When Ga2AlN3 (alloy, P63mc) is measured, the band gap is 4.09 eV (film, photoluminescence peak). Ga2AlN3 (space group I-4m2) (-0.5% biaxial strain in the (001) plane) was studied in GLLB-SC, where its computed minimum direct band gap equals 3.988 eV.
As measured, unstrained C (Fd-3m) has a volume of 5.67 Å³/atom (293 K, diffraction). carbon (C) (space group Fd-3m) ((001) biaxial strain, ε = +0.8%) was studied in SCC-DFTB (tight binding), where its volume per atom equals 6 Å³/atom.
In the lab, BaCd2P2 (P-3m1) shows a = 4.402 Å (powder, Guinier X-ray diffraction). Within PBEsol, BaCd2P2 (space group P-3m1) is found to have a cell parameter a of 4.374 Å, a lattice parameter c of 7.469 Å, a theoretical density of 5.690 g/cm3 and an avg. NN distance rNN of 2.755 Å.
When unstrained In (I4/mmm) is measured, the plasma energy is 10.9 eV (unrestricted Drude plus two-Lorentz fit). In (space group I4/mmm) (+1.5% biaxial strain in the (110) plane, other dimensions held) was studied in PBE+D4, where its electronic DOS in a window of about ±0.2 eV centered on the Fermi energy equals 0.459 states/eV per atom, its average Fermi velocity equals 14.62 10⁵ m/s, its directionally averaged bare plasma frequency equals 10.20 eV, its direction-averaged resistivity scaling figure of merit (ρ0λ) equals 7.462 10⁻¹⁶ Ω m² and its mean biaxial stress (tension positive) equals 1.333 GPa.
CsCl-type rhodium aluminide (-1% [111] uniaxial strain) was studied in PBEsol, where its room-temperature resistivity equals 4 micro-ohm cm.
As measured, LaB6 (Pm-3m) at ambient pressure has an electron–phonon coupling constant of 0.33 (by McMillan's formula, from superconducting transition temperature). Within r2SCAN, lanthanum hexaboride (LaB6) (space group Pm-3m) (P = 2.5 GPa) is found to have an electron-phonon coupling constant λ of 0.218 and a mean free path le of conduction electrons at room temperature of 25.48 nm.
breithauptite (nickel antimonide) (P = 20 GPa) was studied in PBEsol, where its electronic DOS in a window of about ±0.2 eV centered on the Fermi energy equals 0.390 states/eV per atom, its average Fermi velocity equals 7.253 10⁵ m/s, its directionally averaged bare plasma frequency equals 6.845 eV, its unscreened plasma energy in the basal plane equals 7.066 eV, its Drude plasma energy ħω_p along the c axis equals 6.377 eV and its direction-averaged resistivity scaling figure of merit (ρ0λ) equals 9.634 10⁻¹⁶ Ω m².
Li4H3I (space group Pm-3m) was studied in PBEsol, where its electron effective mass m* equals 0.61 m0.
AlB2-type YB2 (space group P6/mmm) (at 6 GPa) was studied in PBE, where its electronic DOS in a window of about ±0.2 eV centered on the Fermi energy equals 0.321 states/eV per atom and its average Fermi velocity equals 6.057 10⁵ m/s.
Within r2SCAN, Zr2TiN (space group P63/mmc) is found to have a formation energy from the elements of -0.9 eV per atom.
AgInSn (space group R3m) was studied in r²SCAN+SOC, where its electronic DOS in a window of about ±0.2 eV centered on the Fermi energy equals 0.428 states/eV per atom and its average Fermi velocity equals 10.51 10⁵ m/s.
Within r2SCAN, Ir3Sn2S2 (space group R-3m) is found to have a formation energy from the elements of -0.3 eV per atom.